DFT results

Br₄In₂NaRb (space group P2/m), lattice parameters set to KNaIn₂Br₄ values | HSE06 | calculated smallest direct gap 2.986 eV
hexagonal GaTe (space group P63/mmc), -1.2% uniaxial strain along [1-100] | LDA (remark: doubtful: the gap is so narrow that the bands may be crossed or inverted) | calculated smallest direct gap 0.620 eV; vs experiment: GaTe (P63/mmc): smallest direct gap = 1.45 eV (film, optical transmission)
HfAuGa (space group F-43m), +2% biaxial strain in the (001) plane | PBEsol0 | calculated smallest direct gap 1.771 eV
Al₄As₄BSb (space group Imm2) | AM05 | calculated smallest direct gap 0.509 eV
AsCaClO₂ (space group P2₁/m) | HSE06 | calculated smallest direct gap 5.425 eV
Mg₂S₃Te₂Zn₃ (space group R3m), lattice parameters set to Cd₂Zn₃S₃Te₂ values | HSE06 | calculated smallest direct gap 1.193 eV
Au₃Bi₂CsRb₂ (space group R3̄m) | MS0 | calculated smallest direct gap 1.270 eV
AgKSSeZn (space group P1̄), lattice parameters set to KAgCdSeS values | r2SCAN | calculated smallest direct gap 2.664 eV